DFT results

Within PET-OMAD-S+D3(BJ) (machine-learned potential), NaCa2PO in P4/mmm is found to have a lowest zone-center optical phonon frequency (negative if imaginary) of 89.45 cm⁻¹. MgZnGe2As4 in Pc was studied in r2SCAN, where its lowest zone-center optical phonon frequency (negative if imaginary) equals 54.95 cm⁻¹. vanadium diarsenide (VAs2) in C2/m was studied in PET-OMAD-S (machine-learned potential), where its VRH shear modulus G equals 91.19 GPa, its Young's modulus E in the Hill approximation equals 220.0 GPa, its Poisson's ratio ν_H in the Hill approximation equals 0.206, its aggregate compressional wave velocity V_P equals 5.889 km/s, its transverse sound velocity v_t of the polycrystalline aggregate equals 3.582 km/s and its Debye temperature (elastic) equals 471.1 K. AcAlF6 in R-3m (P = 8 GPa) was studied in r2SCAN0, where its calculated E_g^dir equals 11.74 eV. Within HSE06, BaSrZnMoO6 in F-43m (remark: without LO-TO splitting) is found to have a highest phonon wavenumber at q = 0 (without LO–TO splitting) of 836 cm⁻¹. Within LDA, KAgC2 in P4/mmm (remark: without LO-TO splitting) is found to have a highest phonon wavenumber at q = 0 (without LO–TO splitting) of 2011 cm⁻¹. Measurements on it find a highest zone-centre phonon of 1963 cm⁻¹ (Raman). Within r2SCAN+D3(BJ), InGaSeTe in P3m1 (under biaxial strain of -1.5% in the (0001) plane) is found to have a lowest zone-center optical phonon frequency (negative if imaginary) of 15.98 cm⁻¹. Within HISS, VMoF6 in R-3 (+2.25% [11-20] uniaxial strain, lateral dimensions fixed) is found to have a highest spin moment of any atom of 2.033 Bohr magnetons, a strain energy E_s of 1.228 meV per atom and a σ_uniaxial (tensile > 0) of 1.261 GPa.